CaHNa2Sb (#123) by HSE → net magnetization 0.00 μB per atom
TiTc2O6 (P-31m) by r²SCAN → net magnetization 0.00 μB per atom
Na2BaAs2 (I4/mmm) by HSEsol → V/N 26.3 Å³ per atom
Ru7B3 (P63mc), compare: mixture by GGA-PBEsol → PBEsol equilibrium volume 11.18 Å³ per atom, E_form at the PBEsol level -0.144 eV atom⁻¹ [experimental value: volume 11.37 Å³/atom (diffraction)]